Crystal & Space group & Case & Functional & Remark & Result & observed \\
\hline
AlGa$_2$PAs$_2$ & No. 44 & +1% biaxial strain in the (001) plane & RPBE & - & hole effective mass m$_h$* harmonically averaged over directions 0.156 m0; total energy per atom referenced to zero strain 1.593 meV per atom; mean in-plane stress (negative in compression) 1.074 GPa & - \\
HfTeO4 & Cmmm & - & DFT-PBE & - & computed direct gap E$_g$,dir 1.804 eV & - \\
In2GaSb3Se9 & - & sheet & DFT (LDA) & doubtful & electron effective mass m* 0.14 m0 & - \\
GeSi$_2$O$_6$ & No. 5 & - & DFT (LDA) & doubtful & hole effective mass m$_h$* harmonically averaged over directions 3.464 m0 & - \\
Mo3NbS8 & Pmm2 & - & GFN1-xTB (tight binding) & - & average volume per atom 17 Å3/atom & - \\
TiHfPb$_2$O$_6$ & No. 225 & +2% biaxial strain in the (001) plane, other dimensions held & DFT-r2SCAN & - & average distance from each atom to its closest neighbor 2.173 Å; smallest first-neighbour distance of titanium 1.959 Å; maximum first-shell Ti–neighbour separation r$_{max}$ 2.009 Å & - \\
Ge$_3$Si$_3$N$_8$ & No. 174 & +3.6% biaxial strain in the (0001) plane, other dimensions held & PBE0@PBE & - & computed VBM–CBM gap 4.2 eV & - \\
rutile (TiO$_2$) & - & - & PBE+D3(BJ) & - & average volume per atom 10 Å3/atom & volume = 10.41 Å³/atom (diffraction) \\
Co$_2$Ir & No. 164 & -0.8% biaxial strain in the (0001) plane & SevenNet-l3i5 (machine-learned potential) & - & total energy per atom referenced to zero strain 3.320 meV per atom; mean in-plane stress (negative in compression) -5.526 GPa & - \\
B6PSb5 & P3m1 & - & DFT (LDA) & - & G$_{VRH}$ 93.22 GPa; VRH-averaged elastic modulus E 221.0 GPa; single-crystal elastic constant C11 248.4 GPa; single-crystal elastic constant C12 56.09 GPa; single-crystal elastic constant C13 42.24 GPa & - \\
CuSnO$_2$ & No. 129 & - & MACE-MPA-0 (machine-learned potential) & doubtful: it includes the strain energy of another functional's geometry & E$_{form}$ -1.0 eV per atom & - \\
Hf$_2$SiN$_4$ & No. 6 & - & PW91 & doubtful: it includes the strain energy of another functional's geometry & E$_{form}$ -1.2 eV per atom & - \\